{"formula": "rhombohedral IrSc₆O₁₂", "sg": "R-3", "xc": "PBE0", "remark": "doubtful", "computed maximum gap around the Fermi energy [eV]": 2.836}
{"formula": "BaB2GeO6", "sg": "R-3", "case": "Al substituting for B, 12.5% Al", "xc": "hybrid DFT (HSE06)", "computed maximum gap around the Fermi energy [eV]": 5.866, "computed HOMO-LUMO energy gap ΔEHL [eV]": 5.866}
{"formula": "tetragonal Al₇P₂As₅", "sg": "I-4m2", "case": "Al_As× defect (site 2 of 3), 70-atom cell", "xc": "HISS", "computed maximum gap around the Fermi energy [eV]": 1.090, "computed HOMO-LUMO energy gap ΔEHL [eV]": 1.090, "M_tot per cell [μ_B]": 2, "maximum site-projected spin moment [μ_B]": 0.378}
{"formula": "n = 2 Ruddlesden–Popper Ti₂Sr₃O₇", "case": "Cd_Ti defect, 1 in 8", "xc": "DFT (r2SCAN)", "remark": "doubtful: the moment doesn't fit the electron count, so bands are partly filled on this k-mesh", "computed maximum gap around the Fermi energy [eV]": 1.821, "computed HOMO-LUMO energy gap ΔEHL [eV]": 0.000, "observed": "undoped Ti2Sr3O7 (I4/mmm): band gap = 3.14 eV (powder, UV-visible diffuse reflectance)"}
{"formula": "hexagonal GaYO₃", "sg": "P6₃cm", "case": "Re_Ga defect, 1 in 6", "xc": "hybrid DFT (HSE06)", "remark": "doubtful: the moment doesn't fit the electron count, so bands are partly filled on this k-mesh", "computed maximum gap around the Fermi energy [eV]": 1.886, "computed HOMO-LUMO energy gap ΔEHL [eV]": 0.000, "M_tot per cell [μ_B]": 3, "maximum site-projected spin moment [μ_B]": 2.598}
{"formula": "orthorhombic Ga₇As₆Sb", "sg": "Imm2", "xc": "hybrid DFT (HSE06)", "computed maximum gap around the Fermi energy [eV]": 0.910, "computed HOMO-LUMO energy gap ΔEHL [eV]": 0.910}
{"formula": "Cs4Sb2O5", "sg": "Cm", "case": "neutral O vacancy (3-fold site), 44-atom cell", "xc": "hybrid DFT (HSE06)", "computed maximum gap around the Fermi energy [eV]": 2.249, "computed HOMO-LUMO energy gap ΔEHL [eV]": 2.249}
{"formula": "palmierite-type strontium orthovanadate", "xc": "DSH", "computed maximum gap around the Fermi energy [eV]": 7.274, "computed HOMO-LUMO energy gap ΔEHL [eV]": 7.274, "observed": "optical gap = 3.85 eV (rhombohedral, fundamental absorption boundary, optical absorption)"}
{"formula": "K2TlSbCl6", "sg": "R3", "xc": "DFT (r2SCAN)", "computed maximum gap around the Fermi energy [eV]": 2.961, "computed HOMO-LUMO energy gap ΔEHL [eV]": 2.961}
{"formula": "tetragonal AgRbC₂", "sg": "P4/mmm", "case": "N_C defect, 1 in 16", "xc": "hybrid DFT (HSE06)", "computed maximum gap around the Fermi energy [eV]": 3.242, "computed HOMO-LUMO energy gap ΔEHL [eV]": 0.000}
{"formula": "CsP2H3O6", "sg": "P-1", "case": "neutral O vacancy (site 2 of 6), 24-atom cell", "xc": "DD-r2SCANH", "computed maximum gap around the Fermi energy [eV]": 8.940, "computed HOMO-LUMO energy gap ΔEHL [eV]": 8.940}
{"formula": "La2W2O9", "sg": "P-1", "case": "Ba substituting for W (5-fold site), 1 in 4", "xc": "hybrid DFT (HSE06)", "remark": "doubtful", "computed maximum gap around the Fermi energy [eV]": 2.567}
{"formula": "monoclinic Al₅InP₅Sb", "sg": "Cm", "case": "Sb_Al× defect (site 4 of 5), 36-atom cell", "xc": "hybrid DFT (HSE06)", "computed maximum gap around the Fermi energy [eV]": 0.824, "computed HOMO-LUMO energy gap ΔEHL [eV]": 0.824}
{"formula": "trigonal TiNaKF₆", "sg": "P312", "xc": "DFT (r2SCAN)", "computed maximum gap around the Fermi energy [eV]": 5.632, "computed HOMO-LUMO energy gap ΔEHL [eV]": 5.632}
{"formula": "Ge7SSe2Te4", "sg": "Cm", "xc": "DFT (PBEsol)", "computed maximum gap around the Fermi energy [eV]": 0.351, "computed HOMO-LUMO energy gap ΔEHL [eV]": 0.351}
{"formula": "cubic VRbN₂", "sg": "Fd-3m", "xc": "DFT (r2SCAN)", "computed maximum gap around the Fermi energy [eV]": 0.784, "computed HOMO-LUMO energy gap ΔEHL [eV]": 0.784}
{"formula": "rhombohedral Pb₇S₆Te", "sg": "R-3m", "case": "Se_Te defect, 1 in 4", "xc": "hybrid DFT (HSE06)", "computed maximum gap around the Fermi energy [eV]": 0.769, "computed HOMO-LUMO energy gap ΔEHL [eV]": 0.769}
{"formula": "SnGe12Si3", "sg": "Pm", "xc": "hybrid DFT (HSE06)", "computed maximum gap around the Fermi energy [eV]": 0.652, "computed HOMO-LUMO energy gap ΔEHL [eV]": 0.652}
{"formula": "monoclinic gadolinium disulfide (GdS₂)", "sg": "P2₁/c", "case": "As_S defect (next to 5 Gd), 1 in 16", "xc": "hybrid DFT (HSE06)", "computed maximum gap around the Fermi energy [eV]": 0.555, "computed HOMO-LUMO energy gap ΔEHL [eV]": 0.555, "M_tot per cell [μ_B]": 55, "maximum site-projected spin moment [μ_B]": 6.868}
{"formula": "orthorhombic AlGa₂N₃", "sg": "C222₁", "case": "Ga_Al× defect, 48-atom cell", "xc": "DFT (PBEsol)", "computed maximum gap around the Fermi energy [eV]": 2.372, "computed HOMO-LUMO energy gap ΔEHL [eV]": 2.372, "observed": "AlGa2N3 (alloy, P63mc): band gap = 4.09 eV (film, photoluminescence peak)"}
{"formula": "rhombohedral CuRb₅Sb₂", "sg": "R-3m", "xc": "DFT (r2SCAN)", "computed maximum gap around the Fermi energy [eV]": 1.117, "computed HOMO-LUMO energy gap ΔEHL [eV]": 1.117}
{"formula": "rhombohedral ordered CdS₀.₈Se₀.₂", "sg": "R-3m", "xc": "GW (G0W0 from r2SCAN)", "computed maximum gap around the Fermi energy [eV]": 0.668, "computed HOMO-LUMO energy gap ΔEHL [eV]": 0.668}
{"formula": "Sb2AsS2", "sg": "C2/m", "case": "C substituting for As, 1 in 6", "xc": "HSE06+D3(BJ)", "computed maximum gap around the Fermi energy [eV]": 0.238, "computed HOMO-LUMO energy gap ΔEHL [eV]": 0.000}
{"formula": "trigonal SnHf₃SSe₇", "sg": "P3m1", "case": "Sn_Hf× defect (site 3 of 3), 36-atom cell", "xc": "DSH", "computed maximum gap around the Fermi energy [eV]": 1.019, "computed HOMO-LUMO energy gap ΔEHL [eV]": 1.019}